Compound, Space group, Case, Functional, Volume [Å³ per atom], measured
Th2N2Se, P-3m1, +1% uniaxial strain parallel to [1-100], DFT-PBEsol, 20, -
BaRu2O6, P-31m, -, hybrid DFT (HSE06), 15, -
MgPt3O8, R-3m, -, rVV10, 12, -
Mn2NiPt9, P-3m1, -, DFT (r2SCAN), 15, -
TiAu4, I4/m, +0.75% uniaxial strain parallel to [100], MACE-MPA-0 (machine-learned potential), 17, -
1T-tantalum disulfide, -, -, DFT (LDA), 18, TaS2 (Fmm2): volume = 35.06 Å³/atom (diffraction)
TiPdNiGa, F-43m, -, HSE12s, 14, -
Sc2Se2Te, Immm, +1.5% biaxial strain in the (100) plane, DFT-PBEsol, 26, -
PbMg4SeTe4, I4/mmm, pressure: 6 GPa, DFT (r2SCAN), 25, -
InGaTeS5, P1, -, PET-OMAD-S (machine-learned potential), 27, -
La2AsTe, P4/mmm, -, SevenNet-0 (machine-learned potential), 32, -
CdHg2ZnSTe3, Amm2, -, PET-OMat-S (machine-learned potential), 32, -